Simulation summary

Zn$_2$CdCaSe$_4$ in I-42m
functional: r2SCAN+rVV10
density: 4.67 g/cm³
energy above competing phases: 140 meV/atom
cohesive energy: 3.25 eV/atom

Bi$_4$ZnLa$_2$ in P-4m2
functional: r2SCAN
formation energy: -0.8 eV/atom

ScNbGe in I4/mmm
functional: Meep, on r2SCAN
wire-grid extinction ratio at 365 nm: 25.9 dB
wire-grid transmittance at 365 nm: 65 %

Be$_2$MgSe$_3$ in Cmc2$_1$
functional: a calculation of effective masses (r2SCAN on HSE06's structure, without spin-orbit coupling)
distance from the electrons' edge to the other spin's: 0.00 eV
electrons' distance to the next band at their edge: 0.41 eV
holes' least distance to the next band, among the states near their edge: 0.00 eV
hole mass in the lightest direction: 0.92 mₑ
hole mass in the heaviest direction: 1.24 mₑ
distance from the holes' edge to the other spin's: 0.00 eV

HfY$_2$O$_5$ in Pnma
functional: r2SCAN
static dielectric constant: 19

BaMg$_2$As$_2$O$_8$ in R-3
functional: Boltzmann equation in r2SCAN
share of the lattice thermal conductivity that is tunnelling between modes at 300 K by the Boltzmann equation in r2SCAN: 10.04 %
ratio of the best direction's lattice thermal conductivity to the worst's at 300 K by the Boltzmann equation in r2SCAN: 2.56
lattice thermal conductivity in its worst direction at 300 K by the Boltzmann equation in r2SCAN: 1.66 W/(m K)
mean width of the phonons, as a share of their frequency, at 300 K by the Boltzmann equation in r2SCAN: 2.21 %
mean lattice thermal conductivity in r2SCAN at 300 K: 3.38 W/(m K)

TaScC in P-3m1
functional: r2SCAN
volume: 15 Å³/atom

Ag$_2$BaSiS$_4$ in I222
functional: HSE06
computed least direct gap: 2.25 eV
computed band gap with spin-orbit coupling: 1.94 eV
measured: Ag2BaSiS4 (I-42m): smallest direct gap 2.7 eV (powder, diffuse reflectance), band gap 2.2 eV (powder, diffuse reflectance)

CoCaSi$_2$O$_6$ in C2/c
functional: r2SCAN+U
bulk modulus: 119 GPa

Y$_8$P$_3$S$_4$ in C2/m
functional: r2SCAN
product of λ and the phonons' mean square energy in r2SCAN, with any correction for spin-orbit coupling: 153 meV²
logarithmic mean energy of the phonons that couple in r2SCAN, with any correction for spin-orbit coupling: 19.5 meV
depairing current density without defects: 0.00 MA/cm²

HfSe$_2$ (hafnium diselenide) in P-3m1
functional: AMSET without the carriers' screening of phonons (r2SCAN's bands fitted to HSE06's, with spin-orbit coupling)
share of polar phonons in the pure crystal's scattering of holes at 600 K: 95 %
ratio of the best axis's peak power factor with holes at 600 K by AMSET to the worst axis's at that doping: 1.6
peak power factor with holes at 600 K by AMSET along the best axis: 10.1 μW/(cm K²)
conductivity with 10¹⁹ holes per cm³ at 600 K by AMSET: 29 S/cm
mobility with 10¹⁹ holes per cm³ at 600 K by AMSET: 18 cm²/(V s)

ScB$_3$O$_6$ in C2
functional: HSE06
computed least direct gap: 6.51 eV

SnZnLi$_2$Se$_4$ in I-42m
functional: r2SCAN+rVV10
formation energy: -0.9 eV/atom

chalcopyrite AGSe
functional: HSE06
complexity factor of the electrons in HSE06: 0.9
electron mass in HSE06, in the lightest direction: 0.12 mₑ
electron mass in HSE06, in the heaviest direction: 0.13 mₑ
least vertical distance from the electrons' band to the next, near its edge, in HSE06: 1.77 eV
assured complexity factor of the electrons in HSE06: 0.9
assured density-of-states mass of the electrons in HSE06: 0.12 mₑ

ZnMgCaAs$_2$ in P3m1
functional: r2SCAN
density: 4.23 g/cm³
cohesive energy: 3.18 eV/atom

TiLi$_8$S$_6$ in P6$_3$cm
functional: r2SCAN
density: 1.80 g/cm³
energy above competing phases: 19 meV/atom
cohesive energy: 3.84 eV/atom

GaBeCuSe$_3$ in Cc
functional: r2SCAN
shear modulus: 38 GPa
Young's modulus: 97 GPa

Nb$_2$SrO$_4$ in Pbcm
functional: HSE06
volume: 13 Å³/atom

AuY$_5$Te$_4$ (001) in I4/m
functional: r2SCAN+rVV10
work function: 3.2 eV

Al$_9$Co$_3$Y$_2$ (010) in Cmcm, non-spin-polarized
functional: r2SCAN
surface energy: 1.7 J/m2

Ta2TeSe2 in P21/m
functional: r2SCAN+rVV10
shear modulus: 49 GPa
Young's modulus: 123 GPa

Ga$_4$ZnCu$_5$ in P4/mmm
functional: Meep, on r2SCAN
wire-grid extinction ratio at 193 nm: 12.5 dB
wire-grid transmittance at 193 nm: 29 %

InGa3Se4 in P63mc
functional: r2SCAN+rVV10
density: 5.17 g/cm³
energy above competing phases: 19 meV/atom
cohesive energy: 3.47 eV/atom

ZnNi$_3$Mg$_2$ (11-23) in P6$_3$/mmc, non-spin-polarized
functional: r2SCAN
surface energy: 1.6 J/m2